DFT results

At the r2SCAN+U+rVV10 level, MnO₃H₃ (space group Cc) shows a lead of parallel spins over the best other order of 8 meV per magnetic atom. According to DFT-HSE06, CaCd2Sb2 (space group P-3m1) has a magnetic moment of 0.00 μB/atom. According to DFT-PBE, La2MgSiS6 (space group P21/c) has a formation energy of -1.51 eV/atom. At the DFT-HSE06 level, InCuCs₂Br₆ (space group Fm3̄m) shows a calculated band gap of 0.44 eV. According to DFT-HSE06, K3La5As6 (space group R3) has a calculated least direct gap of 1.00 eV. At the DFT-PBE level, Ba₂SeS (space group R3̄m) shows a volume of 35.0 Å³/atom. At the DFT-PBE level, CoMnP (space group P6̄2m) shows a largest atomic moment of 2.66 μB, a magnetisation of 1.04 T, a size of the spin polarisation at Fermi level of 37 % and a lead of parallel spins over the best other order of 90 meV per magnetic atom. Measurements on CoMnP (Pnma) find a net moment of 1.01 μB/atom (from the magnetisation). According to DFT-r2SCAN, BeTi₆Ge₂ (space group P6̄2m) has a shear modulus of 87 GPa and a Young's modulus of 215 GPa.